crystal, space group, system, theory, remark, result, lab value
delafossite AgInO2, -, -, SOGGA, -, calculated smallest direct gap 0.999 eV, "smallest direct gap = 3.0 eV (3-layer polytype, powder, diffuse reflectance)"
rhombohedral CaHgBr2, R-3m, -, PBEsol, -, V/N 34.9 Å³/atom, -
cubic Pd7Sn, Fm-3m, -, r2SCAN, without LO-TO splitting, highest phonon wavenumber at q = 0 (without LO–TO splitting) 219 cm⁻¹, -
tetragonal Ge3Si2C, I-4m2, "+1% biaxial strain parallel to (001), zero out-of-plane strain", LAK, doubtful: the gap is so narrow that the bands may be crossed or inverted, calculated band gap 0.11 eV, -
cubic Mg6GeO8, Fm-3m, -, PBEsol, -, calculated smallest direct gap 4.265 eV, -
trigonal SrMg2H6, P-31m, -, LDA (VWN), -, calculated smallest direct gap 2.590 eV, -
Zr3ZnC, Pm-3m, -, HSE06, -, lowest optical-branch frequency at the BZ center (negative for an imaginary mode) 124.0 cm⁻¹, -
cubic Ca4Cu, Pm-3m, -, PBEsol, without LO-TO splitting, highest phonon wavenumber at q = 0 (without LO–TO splitting) 217 cm⁻¹, -
tetragonal AgCuIn2Te4, I-4, 1 GPa, PBEsol, doubtful: the gap is so narrow that the bands may be crossed or inverted, calculated band gap 0.08 eV, -
monoclinic Li2In2Se3Te, C2, -, PBEsol, without LO-TO splitting, highest phonon wavenumber at q = 0 (without LO–TO splitting) 346 cm⁻¹, -
hexagonal TiCuIn, P6_3mc, at the lattice parameters of HfCuIn, HSE06, -, calculated band gap 0.00 eV, -
monoclinic Al6P3SbAs2, Cm, at the lattice parameters of Ga6P3SbAs2, r2SCAN, -, lowest optical-branch frequency at the BZ center (negative for an imaginary mode) 64.33 cm⁻¹, -